First-principles data

ferruccite (NaBF₄) (Cmcm, no. 63) was studied in HSE06@PBE, where its computed lowest direct bandgap equals 10.58 eV. argutite (GeO₂) (fixed VO₂ cell) was studied in DFT (PBEsol), where its computed lowest direct bandgap equals 1.657 eV. Experiment gives unstrained GeO2 (rutile, P42/mnm) a band gap of 4.6 eV. trigonal ordered Ge₀.₂₅Si₀.₇₅ (P3m1, no. 156) (pressurized to 2 GPa) was studied in GFN1-xTB (tight binding), where its computed lowest direct bandgap equals 0.751 eV. Within HSE06@PBE, a two-dimensional (2D) nanosheet of InSe is found to have a computed lowest direct bandgap of 2.474 eV. Within r2SCAN meta-GGA, BaAgAs (P63/mmc) is found to have a computed lowest direct bandgap of 0.244 eV. monoclinic Zn₂GeSiN₄ (Pc, no. 7) (+1% (100) biaxial strain) was studied in HSE06@PBE, where its computed lowest direct bandgap equals 3.806 eV. rhombohedral In₂GaAlP₄ (R3m, no. 160) (uniaxially strained by +2.4% along [112̄0]) was studied in vdW-DF2, where its computed lowest direct bandgap equals 0.644 eV. Within GFN1-xTB (tight binding), orthorhombic ordered W₀.₇₅Mo₀.₂₅Se₂ (Imm2, no. 44) ((010) biaxial strain, ε_∥ = +1.6%, ε_⊥ = 0) is found to have a computed lowest direct bandgap of 1.415 eV. Within r²SCAN+rVV10, Sn3BrI5 (P3m1) (on the lattice of Ge3BrI5) is found to have a computed lowest direct bandgap of 1.595 eV. tetragonal CaNb₂O₆ (P4₂/mnm, no. 136) (-1.2% (001) biaxial strain) was studied in PW91, where its computed lowest direct bandgap equals 2.086 eV. Within DFT (PBE), alpha-Cs₃Sb₂Cl₉ (P321, no. 150) (-0.75% (112̄0) biaxial strain) is found to have a computed lowest direct bandgap of 2.465 eV. In experiments on unstrained Cs3Sb2Cl9 (orthorhombic beta phase, Pnma), the optical gap is 2.86 eV (UV-vis absorption). Within r2SCAN meta-GGA, orthorhombic ordered Mg₀.₇₅Zn₀.₂₅Te (Cmmm, no. 65) (uniaxially strained by -1.5% along [001]) is found to have a computed lowest direct bandgap of 0.634 eV. monoclinic MgYGaSnN₄ (Pm, no. 6) (fixed MgInGaSnN₄ cell) was studied in PBE0, where its computed lowest direct bandgap equals 2.977 eV. Within TASK, monoclinic ordered Al₀.₇₅Ga₀.₂₅P (Cm, no. 8) (uniaxially strained by +2.4% along [010]) is found to have a computed lowest direct bandgap of 2.444 eV. Within GW (G0W0 from PBEsol), half-Heusler HfNiSi (+2.25% [001] uniaxial strain, lateral dimensions fixed) is found to have a computed lowest direct bandgap of 1.776 eV. rhombohedral SrIn₂HfO₆ (R32, no. 155) (pressurized to 12 GPa) was studied in HSE06@PBE, where its computed lowest direct bandgap equals 4.337 eV. GeSiO4 (C2221) (+0.5% biaxial strain in the (010) plane) was studied in HSE06+D3(BJ), where its computed lowest direct bandgap equals 6.305 eV. trigonal MoCrS₂Se₂ (P3m1, no. 156) (-2.4% (0001) biaxial strain) was studied in SCAN, where its computed lowest direct bandgap equals 0.858 eV. rhombohedral Zn₂SnGeO₆ (R3, no. 146) was studied in HSE06@PBE, where its computed lowest direct bandgap equals 3.253 eV. Within GW (G0W0 from PBE), orthorhombic HfO₂ (Pca2₁, no. 29) is found to have a computed lowest direct bandgap of 6.320 eV. As measured, HfO2 (phase not stated) has a smallest direct gap of 5.9 eV. trigonal ordered GaTe₀.₂₅Se₀.₇₅ (P3m1, no. 156) (uniaxially strained by +0.75% along [11̄00]) was studied in HSE06@PBE, where its computed lowest direct bandgap equals 1.019 eV. Within DFT-LDA, 2H-MoTe2 (P63/mmc) (+1% biaxial strain in the (0001) plane) is found to have a computed lowest direct bandgap of 0.972 eV. When unstrained MoTe2 (P63/mmc) is measured, the smallest direct gap is 1.03 eV (room-temperature photoluminescence). A sheet of GeSnI4 (+0.75% biaxial strain in its plane) was studied in HSE06+D3(BJ), where its computed lowest direct bandgap equals 3.029 eV. Cd4HfSnO8 (P2/m) (at 5 GPa) was studied in r2SCAN meta-GGA, where its computed lowest direct bandgap equals 1.657 eV.